Simulation summary

The (110) face of Heusler AlNi2V (10.1 Å film) was studied in mBEEF, where its calculated energy gap equals 0.00 eV. Experimentally, bulk AlNi2V (Heusler, Fm-3m) has a band gap of 0 eV (a metal, no gap).

Within HSE06, the (100) face of N5Zr4 [#87] (7.2 Å film) is found to have a calculated energy gap of 0.00 eV.

Within PBEsol, the (110) face of CuLaRuY [#216] (12.2 Å film) is found to have a calculated energy gap of 0.00 eV.

BaF14Sr3Zn3 [#157] was studied in PBEsol, where its calculated energy gap equals 4.74 eV.

The (11-20) face of LaNi4Sn2Y [#187] (10.9 Å film) was studied in HSE06, where its calculated energy gap equals 0.00 eV.

Within HSE06, MgPbS2 [#166] is found to have a calculated energy gap of 1.39 eV.

A sheet of AsP [#166] (2 layers) was studied in LDA, where its calculated energy gap equals 1.07 eV. Measurements on bulk P0.5As0.5 (alloy, Cmce) find a band gap of 0.26 eV (absorption edge from polarised infrared reflection).

A (100) film of CaAu2Si2 (about 11 Å thick) was studied in HSE06, where its calculated energy gap equals 0.00 eV.

Within v2-sregTM, a (110) film of RuPtP (about 8 Å thick, with Ni for the outermost Pt) is found to have a calculated energy gap of 0.00 eV.

The (10-11) face of Ni3Sn4 [#166] (10.5 Å film) was studied in HSE06, where its calculated energy gap equals 0.00 eV. Experimentally, bulk Ni3Sn4 (C2/m) has a band gap of 0 eV (metallic, no gap).

anticotunnite Mg2Si was studied in HISS, where its calculated energy gap equals 0.00 eV. In the lab, Mg2Si (Fm-3m) shows a band gap of 0.77 eV (extrapolated to 0 K).

Within r²SCAN, the (100) face of Al4IrNi2Pt [#107] (4.1 Å film) is found to have a calculated energy gap of 0.00 eV.

The (100) surface of K2PdS2 [Pbam] (13.6 Å film) was studied in EV93, where its calculated energy gap equals 0.60 eV.

Within r²SCAN, the (11-20) surface of Ir2Co3Ag [P3m1] (5.3 Å film) is found to have a calculated energy gap of 0.00 eV.

The (11-20) face of AuCrTe2 [#166] (3.9 Å film) was studied in r²SCAN, where its calculated energy gap equals 0.00 eV.

Within HSEsol, a (110) film of CoGe4Ir2 (about 10 Å thick (on the ordered crystal's own axes), with Si for the outermost Ge) is found to have a calculated energy gap of 0.00 eV.

The (110) surface of Ni3Sn2Sb [Cmcm] (17.7 Å film) was studied in LDA, where its calculated energy gap equals 0.00 eV.

Within HSE06, the (101) face of Au2NiZn3 [#123] (8.6 Å film) is found to have a calculated energy gap of 0.00 eV.

AuRh4Y6Zn5 [#38] was studied in r²SCAN, where its calculated energy gap equals 0.00 eV.

Within HSEsol, AlGe5Ni4Ta2 [#139] is found to have a calculated energy gap of 0.00 eV.

Within PBEsol, the (100) face of InN2Sc [#51] (11.3 Å film) is found to have a calculated energy gap of 0.00 eV.

Within HSE06, the (10-10) face of SiSn [#164] (11.0 Å film, hydrogen-capped) is found to have a calculated energy gap of 1.35 eV.

Ag3AuSb4Sn4 [#215] was studied in HSE06, where its calculated energy gap equals 0.00 eV.

Ta2Te3 [#12] was studied in HISS, where its calculated energy gap equals 0.00 eV.